Simulation summary

r2SCAN+D3(BJ) predicts that rock-salt RbCl has a shear modulus (Hill average) of 8.75 GPa, a Young's modulus (Hill average) of 22.69 GPa, an elastic constant C11 of 46.38 GPa, an elastic constant C12 of 4.60 GPa and an elastic constant C44 of 4.44 GPa. Experimentally, it has a shear modulus of 7.63 GPa (rock salt, 295 K, Hill average from single-crystal stiffnesses, ultrasonic pulse), a Young's modulus of 19.73 GPa (NaCl structure, polycrystal, 298 K, Voigt-Reuss-Hill average of single-crystal constants, from single-crystal elastic constants), a C11 of 37.4 GPa (single crystal, 295.75 K, Brillouin scattering), a C12 of 6.1 GPa (rock salt, single crystal) and a C44 of 4.7 GPa (295 K).

SevenNet-0 (machine-learned potential) gives LiAlPb2O6 (Pmm2, orthorhombic) a volume of 14.0 Å³/atom.

Stillinger-Weber (force field) predicts that ZnSe (P6_3mc, hexagonal) (at the lattice parameters of ZnS) has an elastic constant C44 of 66.39 GPa.

HSE06 predicts that a free-standing 2D crystal of In2TeSe has a calculated band gap of 1.93 eV.

PBEsol gives sulvanite (Cu3VS4) a lowest optical phonon at the zone centre (negative if imaginary) of 95.11 cm⁻¹, a mean electronic relative permittivity of 7.569, a long-wavelength refractive index (mean over directions) of 2.751 and a birefringence (extraordinary less ordinary index) of 0.000.

PBE predicts that CaPdCoSb2 (I-4m2, tetragonal) (at the lattice parameters of CaPdCoAs2) has a mean distance to the nearest neighbour of 2.614 Å and a mean distance from the Sb site to its 5 nearest neighbours of 2.491 Å.

PBEsol gives TiO2 (Pca2_1, orthorhombic) (at the lattice parameters of HfO2) (remark: doubtful) a mean distance to the nearest neighbour of 1.869 Å.

optB88-vdW predicts that SnMo3Te8 (Pm, monoclinic) has a density of states within about 0.4 eV of the Fermi level of 0.532 states/eV per atom.

PW91 gives CuPt-type InGaP2 a volume of 23.7 Å³/atom.

PET-OMat-S (machine-learned potential) predicts that MgBi2TiO6 (R3, rhombohedral) (+1.6% isotropic strain within the (0001) plane) has a volume of 13.3 Å³/atom.

rigid-ion Morse (force field) predicts that rutile SnO2 (P4_2/mnm, tetragonal) (-2% isotropic strain within the (110) plane) (remark: without LO-TO splitting) has a top optical phonon of 901 cm-1. Experiment gives unstrained SnO2 (rutile, P42/mnm) a highest zone-centre phonon of 782 cm⁻¹ (single crystal, B2g, Raman active).

LDA predicts that NaTaSeS (P-6m2) has an energy of formation of -1.18 eV/atom.